DFT results

HISS+SOC predicts that a sheet of WMoS2Se2 in P2/m (2 layers) has a theoretical E_g (direct) of 1.988 eV. Experimentally, WMoS2Se2 (alloy, P63/mmc) has an optical gap of 1.74 eV (nanostructure, UV-Vis absorbance). HSE06+D3 predicts that BaSbSe2F in P21/c has a theoretical E_g (direct) of 2.029 eV. PBEsol gives the (001) surface plane of tungsten titanium oxide (WTiO4) in P21 (15.2 Å thick film) (remark: doubtful: the gap is so narrow that the bands may be crossed or inverted) a theoretical E_g (direct) of 0.173 eV. HSE12s gives sodium cobalt nickel oxide (NaCoNi2O6) in C2/m a theoretical E_g (direct) of 3.594 eV.